In experiments on Al2O3 (R-3c), the band gap is 8.7 eV (hR10, ceramic, >99% purity). Within PBE, α-Al2O3 is found to have a calculated band gap of 5.74 eV. Within PET-OMat-S (machine-learned potential), tetragonal Ga3AsSb2 [I-4m2] is found to have a volume per atom of 27.9 Å3/atom. cubic ScAl2 [Fd-3m] (on the lattice of ScCo2) was studied in PBEsol, where its DOS within ~0.2 eV of E_F equals 0.573 states/eV per atom. Al2PAs [P3m1] was studied in LDA, where its cell length a equals 3.911 Å, its unit-cell parameter c equals 19.15 Å, its crystal density equals 3.139 g/cc, its avg. NN distance r_NN equals 2.378 Å, its shortest Al–X distance (X in the first shell) equals 2.353 Å and its longest Al bond length in the first coordination shell equals 2.434 Å. trigonal CsRbZrF6 [P-3m1] (P-3m1 order with 0% unlike pairs) was studied in PET-MAD-S 1.6 (machine-learned potential), where its E_f equals -3.71 eV atom⁻¹. monoclinic HfSiN2O [Cc] was studied in MACE-MPA-0+D3(BJ) (machine-learned potential), where its E_f equals -1.93 eV atom⁻¹. Measurements on unstrained Li7Sn2 (Cmmm) find a volume of 17.84 Å³/atom (diffraction). orthorhombic Li7Sn2 [Cmmm] (+1.5% uniaxial strain along [010]) was studied in rev-vdW-DF2, where its volume per atom equals 18.1 Å3/atom. zinc-blende SiGe (-1.6% biaxial strain in the (110) plane) was studied in GFN1-xTB (tight binding), where its volume per atom equals 22.7 Å3/atom. trigonal Si2CGe [P3m1] (-1% biaxial strain in the (0001) plane) was studied in PET-OMat-S (machine-learned potential), where its volume per atom equals 15.2 Å3/atom. In experiments on CaS (NaCl type, Fm-3m) at ambient pressure, the smallest direct gap is 5.34 eV (single crystal, 2 K, direct gap at X point). B1 CaS (at 1.5 GPa) was studied in GW (G₀W₀@LDA), where its calculated direct band gap equals 5.027 eV. Within PBE+U, rhombohedral Cs2LiV3F12 [R-3m] is found to have a net magnetization of 0.33 μB/atom. YVSe4 [P-6m2] (on the lattice of BiVSe4) was studied in PBE+D3(BJ), where its avg. NN distance r_NN equals 2.677 Å and its mean bond length between the Y site and its 6 nearest neighbours equals 2.807 Å. cubic K2CuLaCl6 [Fm-3m] (at 6 GPa) was studied in PBEsol, where its volume per atom equals 24.5 Å3/atom. orthorhombic InGaSe2 [I222] was studied in vdW-DF, where its E_f equals -0.56 eV atom⁻¹. TiCoIrAl [P4mm] was studied in LDA (remark: doubtful: it includes the strain energy of another functional's geometry), where its E_f equals -0.71 eV atom⁻¹. In the lab, Ti2O3 (R-3c) shows a formation enthalpy of -1521.9 kJ/mol. Within PBE+D2, tistarite (Ti2O3) (remark: doubtful: it includes the strain energy of another functional's geometry) is found to have an E_f of -2.96 eV atom⁻¹. Within rev-vdW-DF2, trigonal ZrPt2Se6 [P-3m1] (+2.4% biaxial strain in the (0001) plane) is found to have a DOS within ~0.2 eV of E_F of 0.186 states/eV per atom, an E_strained − E_unstrained of 12.03 meV atom⁻¹ and a mean in-plane stress σ_∥ (positive = tensile) of 3.589 GPa. wurtzite AlP [P63mc] was studied in PW91, where its C33 equals 168.9 GPa and its C44 equals 37.20 GPa. Within LDA, monoclinic CrMnV2O8 [C2/m] (+0.5% biaxial strain in the (001) plane) is found to have a net magnetization of 0.57 μB/atom. Within PBEsol, orthorhombic YScAlN3 [Imm2] is found to have a volume per atom of 11.4 Å3/atom. Within PET-OMat-S (machine-learned potential), tetragonal In2GaAs3 [I-4m2] (+1.2% biaxial strain in the (001) plane) is found to have an E_strained − E_unstrained of 1.849 meV atom⁻¹ and a mean in-plane stress σ_∥ (positive = tensile) of 0.877 GPa. monoclinic Zn2GaAl3O8 [Cm] was studied in PBE0@PBE, where its calculated direct band gap equals 4.816 eV. Experimentally, NaH (Fm-3m) has a formation enthalpy of -56.28 kJ/mol (298 K). Within MACE-MPA-0 (machine-learned potential), NaH [Fm-3m] is found to have an E_f of -0.26 eV atom⁻¹. rhombohedral BiSbSe3 [R3m] (at 8 GPa) was studied in rSCAN, where its DOS within ~0.2 eV of E_F equals 0.199 states/eV per atom. Within MACE-MPA-0 (machine-learned potential), monoclinic MnFe2Ni3 [C2/m] (-1% uniaxial strain along [100]) is found to have an E_strained − E_unstrained of 0.720 meV atom⁻¹ and a σ (uniaxial, tension positive) of -1.986 GPa. Within r²SCAN, a sheet of CdPSe3 (+2% biaxial strain in its plane) (remark: doubtful) is found to have an E_strained − E_unstrained of 6.065 meV atom⁻¹ and an average in-plane stress σ_2D (+ tensile, − compressive) of 1.363 N/m. Within LDA, rhombohedral CdHgZn3S5 [R3m] (-0.75% biaxial strain in the (11-20) plane) is found to have a reciprocal of the direction-averaged inverse hole effective mass of 0.352 m0, an E_strained − E_unstrained of 0.883 meV atom⁻¹ and a mean in-plane stress σ_∥ (positive = tensile) of -0.900 GPa. LaFe2P2 [I4/mmm] (-0.8% biaxial strain in the (001) plane) was studied in PBE, where its lattice strain Δd/d_0 of the (001) planes equals 1.122 %. Within PBEsol, rhombohedral AlGaMgO4 [R3m] (at 6 GPa) is found to have a reciprocal of the direction-averaged inverse hole effective mass of 1.047 m0. orthorhombic Sr2ZnS3 [Pnma] (+1.2% biaxial strain in the (001) plane) was studied in HSE06@PBE, where its calculated direct band gap equals 3.417 eV. rhombohedral AlIn3O6 [R3] was studied in SevenNet-0+D3(BJ) (machine-learned potential), where its volume per atom equals 11.8 Å3/atom. ilmenite CdSnO3 [R-3] (-1.5% biaxial strain in the (0001) plane) was studied in PBEsol, where its E_strained − E_unstrained equals 5.642 meV atom⁻¹ and its mean in-plane stress σ_∥ (positive = tensile) equals -4.471 GPa.